First-principles data

compound & space group & system & method & result & expt. \\
\hline
D022 WNi$_3$ & - & - & DFT (r2SCAN) & length of lattice vector a 3.550 Å; lattice constant c 7.357 Å; mass density 12.90 g/cc; ⟨d$_{NN}$⟩ 2.510 Å; shortest W nearest-neighbor distance 2.510 Å & - \\
In2Ga3As4Sb & I-4m2 & - & DFT (r2SCAN) & length of lattice vector a 4.187 Å; lattice constant c 29.84 Å; mass density 5.462 g/cc; ⟨d$_{NN}$⟩ 2.547 Å & - \\
AlPS$_2$TeSe & P1, #1 & - & DFT (r2SCAN) & length of lattice vector a 5.842 Å; cell parameter along the b axis 5.994 Å; lattice constant c 6.039 Å; mass density 3.368 g/cc; ⟨d$_{NN}$⟩ 2.194 Å & - \\
ordered Si$_{0.5}$Ge$_{0.5}$ & R-3m, #166 & - & DFT (r2SCAN) & length of lattice vector a 3.925 Å; lattice constant c 19.24 Å; mass density 3.910 g/cc; ⟨d$_{NN}$⟩ 2.394 Å & - \\
GaAl$_4$SbAs$_4$ & Imm2, #44 & at 6 gigapascals & DFT (r2SCAN) & length of lattice vector a 3.986 Å; cell parameter along the b axis 19.93 Å; lattice constant c 5.624 Å; mass density 4.454 g/cc; ⟨d$_{NN}$⟩ 2.418 Å; average nearest-neighbor distance at the 4-coordinate Sb site 2.561 Å & - \\
L12 Mn3Pt & Pm-3m & - & DFT (r2SCAN) & length of lattice vector a 3.934 Å; mass density 9.819 g/cc; ⟨d$_{NN}$⟩ 2.781 Å; shortest Mn nearest-neighbour distance 2.781 Å; longest Mn–neighbour distance in the first coordination sphere 2.781 Å & a = 3.836 Å (L1_2) \\
A-type actinium oxide & - & at 8 gigapascals & DFT (r2SCAN) & length of lattice vector a 4.050 Å; lattice constant c 6.023 Å; mass density 9.743 g/cc; ⟨d$_{NN}$⟩ 2.496 Å & Ac2O3 (hexagonal La2O3 type, P-3m1) at ambient pressure: density 9.19 g/cm³ (X-ray diffraction); Ac2O3 (hexagonal, P-3m1) at ambient pressure: a = 4.08, c = 6.3 Å \\
Cs2ThCl4Br2 & C2/m & - & DFT (r2SCAN) & length of lattice vector a 13.64 Å; cell parameter along the b axis 7.696 Å; lattice constant c 6.209 Å; mass density 4.075 g/cc; ⟨d$_{NN}$⟩ 2.954 Å; conventional unit cell angle β 91.29 ° & - \\
MgZn$_5$S$_2$Se$_4$ & Cm, #8 & under uniaxial strain of -0.5% in the [001] direction & DFT (r2SCAN) & length of lattice vector a 20.63 Å; cell parameter along the b axis 3.977 Å; lattice constant c 6.483 Å; mass density 4.566 g/cc; ⟨d$_{NN}$⟩ 2.399 Å; shortest Se nearest-neighbour distance 2.437 Å & - \\
Na3H2At & I4/mmm & - & DFT (r2SCAN) & length of lattice vector a 4.583 Å; lattice constant c 12.06 Å; mass density 3.683 g/cc; ⟨d$_{NN}$⟩ 2.496 Å; average distance d$_{avg}$ from Na to the 2 nearest atoms 2.369 Å & - \\
Sc3N2 & R-3m & - & DFT (r2SCAN) & length of lattice vector a 3.208 Å; lattice constant c 23.99 Å; mass density 3.795 g/cc; ⟨d$_{NN}$⟩ 2.204 Å & - \\
Mg$_2$SiS$_4$ & Fd-3m, #227 & - & DFT (r2SCAN) & length of lattice vector a 10.17 Å; mass density 2.590 g/cc; ⟨d$_{NN}$⟩ 2.276 Å; average distance d$_{avg}$ from Mg to the 6 nearest atoms 2.566 Å & - \\
Hf$_4$S$_3$Se$_3$Te$_2$ & P3m1, #156 & - & r2SCAN+rVV10 & length of lattice vector a 3.754 Å; lattice constant c 25.30 Å; mass density 7.004 g/cc; ⟨d$_{NN}$⟩ 2.640 Å & - \\
Ga$_2$Se$_2$Te & I4$_1$md, #109 & - & DFT (r2SCAN) & length of lattice vector a 7.342 Å; lattice constant c 10.82 Å; mass density 4.838 g/cc; ⟨d$_{NN}$⟩ 2.453 Å; shortest Se nearest-neighbour distance 2.425 Å; longest Se–neighbour distance in the first coordination sphere 2.474 Å & a = 7.261, c = 10.72 Å (diffraction) \\
ScPdAuZn & F-43m, #216 & - & DFT (r2SCAN) & length of lattice vector a 6.420 Å; mass density 10.38 g/cc; ⟨d$_{NN}$⟩ 2.780 Å & - \\
seleninyl fluoride & Pca2$_1$, #29 & - & r2SCAN+D3(BJ) & length of lattice vector a 5.536 Å; cell parameter along the b axis 7.453 Å; lattice constant c 6.122 Å; mass density 3.496 g/cc; ⟨d$_{NN}$⟩ 1.679 Å; shortest F nearest-neighbour distance 1.734 Å & a = 5.65, b = 7.46, c = 6.24 Å (diffraction, on the paper's own axes) \\
Rb$_6$OTe$_2$ & Fm-3m, #225 & - & DFT (r2SCAN) & length of lattice vector a 11.09 Å; mass density 3.816 g/cc; ⟨d$_{NN}$⟩ 2.920 Å; mean Rb NN distance 2.633 Å & - \\
InGa$_3$PSb$_3$ & Pmm2, #25 & - & DFT (r2SCAN) & length of lattice vector a 4.280 Å; cell parameter along the b axis 4.283 Å; lattice constant c 12.21 Å; mass density 5.344 g/cc; ⟨d$_{NN}$⟩ 2.595 Å & - \\
AgHg$_2$AlTe$_4$ & I-42m, #121 & - & hybrid DFT (HSE06) & length of lattice vector a 6.474 Å; lattice constant c 12.61 Å; mass density 6.577 g/cc; ⟨d$_{NN}$⟩ 2.709 Å; shortest Hg nearest-neighbour distance 2.838 Å; longest Hg–neighbour distance in the first coordination sphere 2.838 Å & - \\
PdAl$_2$ & Fm-3m, #225 & - & DFT (r2SCAN) & length of lattice vector a 5.903 Å; mass density 5.179 g/cc; ⟨d$_{NN}$⟩ 2.556 Å; average distance d$_{avg}$ from Al to the 4 nearest atoms 2.556 Å & - \\
MgVI4 & R-3m & - & r2SCAN+D3(BJ) & length of lattice vector a 4.116 Å; lattice constant c 40.95 Å; mass density 4.834 g/cc; ⟨d$_{NN}$⟩ 2.882 Å & - \\
YV2Ga2 & I4/mmm & at 5 GPa & DFT (r2SCAN) & length of lattice vector a 3.771 Å; lattice constant c 11.82 Å; mass density 6.524 g/cc; ⟨d$_{NN}$⟩ 2.603 Å; shortest Ga nearest-neighbour distance 2.491 Å; longest Ga–neighbour distance in the first coordination sphere 2.545 Å & - \\
rock-salt CaSe & Fm-3m & +1% uniaxial strain along [111] & DFT (r2SCAN) & length of lattice vector a 5.953 Å; mass density 3.749 g/cc; ⟨d$_{NN}$⟩ 2.976 Å; shortest Se nearest-neighbour distance 2.976 Å; longest Se–neighbour distance in the first coordination sphere 2.976 Å; avg. transverse strain ε$_T$ -0.254 % & CaSe (Fm-3m): a = 5.91 Å (host lattice for dilute Eu2+ doping); unstrained CaSe (Fm-3m): density 3.8 g/cm³ \\
SnGe$_4$C & P3m1, #156 & - & DFT (r2SCAN) & length of lattice vector a 3.884 Å; lattice constant c 9.692 Å; mass density 5.523 g/cc; ⟨d$_{NN}$⟩ 2.276 Å & - \\
Ti4AuInN2 & P-6m2 & - & DFT (r2SCAN) & length of lattice vector a 3.057 Å; lattice constant c 13.67 Å; mass density 7.973 g/cc; ⟨d$_{NN}$⟩ 2.291 Å & - \\
Z phase (NbCrN) & - & - & DFT (r2SCAN) & length of lattice vector a 3.009 Å; lattice constant c 7.356 Å; mass density 7.923 g/cc; ⟨d$_{NN}$⟩ 2.074 Å & a = 3.037, c = 7.391 Å (Z-phase) \\
Mg2Hf2Zr & I4/mmm & - & DFT (r2SCAN) & length of lattice vector a 3.166 Å; lattice constant c 22.27 Å; mass density 7.391 g/cc; ⟨d$_{NN}$⟩ 3.137 Å & - \\
Ca$_4$AuCu & I422, #97 & - & DFT (r2SCAN) & length of lattice vector a 7.230 Å; lattice constant c 6.667 Å; mass density 4.010 g/cc; ⟨d$_{NN}$⟩ 3.130 Å; shortest Cu nearest-neighbour distance 3.130 Å; longest Cu–neighbour distance in the first coordination sphere 3.334 Å & - \\
WTiMo2Te8 & Pmm2 & P = 0.5 GPa & r2SCAN+rVV10 & length of lattice vector a 3.567 Å; cell parameter along the b axis 13.89 Å; lattice constant c 6.212 Å; mass density 7.795 g/cc; ⟨d$_{NN}$⟩ 2.725 Å; shortest W nearest-neighbour distance 2.725 Å & - \\
Fr2ZnF5 & P4/mmm & -2% uniaxial strain along [110] & DFT (r2SCAN) & length of lattice vector a 6.554 Å; lattice constant c 4.198 Å; mass density 5.586 g/cc; ⟨d$_{NN}$⟩ 2.227 Å; shortest Fr nearest-neighbour distance 3.134 Å; longest Fr–neighbour distance in the first coordination sphere 3.277 Å & - \\
beta-AuSe & C2/m & - & r2SCAN+D3(BJ) & length of lattice vector a 8.357 Å; cell parameter along the b axis 3.684 Å; lattice constant c 6.356 Å; mass density 9.732 g/cc; ⟨d$_{NN}$⟩ 2.446 Å; conventional unit cell angle β 105.8 ° & a = 8.355, b = 3.663, c = 6.262 Å (X-ray diffraction, on the paper's own axes) \\
Sn2Ge5Si & P3m1 & - & DFT (r2SCAN) & length of lattice vector a 4.152 Å; lattice constant c 13.63 Å; mass density 5.129 g/cc; ⟨d$_{NN}$⟩ 2.490 Å; shortest Sn nearest-neighbour distance 2.566 Å; longest Sn–neighbour distance in the first coordination sphere 2.668 Å & - \\